rSCAN run on CdIn2Te4 (space group Ama2) finished: computed bandgap = 0.69 eV; vs experiment: CdIn2Te4 (I-4): band gap 1.2 eV (295 K, photocurrent spectroscopy)
PBEsol run on Ga3PO7 (space group R3m) finished: volume per atom = 11.1 Å3/atom; vs experiment: volume 11.06 Å³/atom (293 K, diffraction)
r2SCAN+D3(BJ) run on SiS2-type BeCl2, ε_[001] = +1.5%, uniaxial finished: maximum first-shell bond length around beryllium = 2.031 Å, average transverse strain = -0.245 %
HSE06@PBE run on 10H-ZnS, (0001) biaxial strain, ε∥ = +1.5%, ε⊥ = 0 finished: computed bandgap = 3.22 eV; vs experiment: unstrained ZnS (β, F-43m): band gap 3.66 eV
PBEsol run on Nb2S5 (space group Pmm2) finished: ρ = 3.718 g/cc, average nearest-neighbour interatomic distance = 2.331 Å, lattice constant a = 4.653 Å, b lattice parameter = 8.852 Å, c lattice constant = 7.506 Å, mean distance between the S site and its first-shell neighbors = 2.386 Å
LDA run on Sn3SiO8 (space group R-3), biaxial ε∥ = +2.4%, (0001) plane finished: computed direct gap Eg,dir = 0.991 eV
TPSS run on Fe5Pt2Ni4Ag (space group Pmm2) finished: net spin moment = 1.41 μB per atom
PBE+U run on K2VO3 (space group Cmcm) finished: formation energy from the elements = -2.28 eV/atom